Simulation summary

Mg3AsN in P63/mmc
functional: r2SCAN meta-GGA
V/N: 15.4 Å³/atom

clinopyroxene MgGeO3 in C2/c
functional: r2SCAN+rVV10
V/N: 10.8 Å³/atom
measured: volume = 10.88 Å³/atom (293 K, diffraction)

As2Se2S in P21/m
functional: r2SCAN+rVV10
V/N: 24.2 Å³/atom

orthorhombic Cu4Ge3O8(AsO4) in Pmm2
functional: r2SCAN meta-GGA
V/N: 12.4 Å³/atom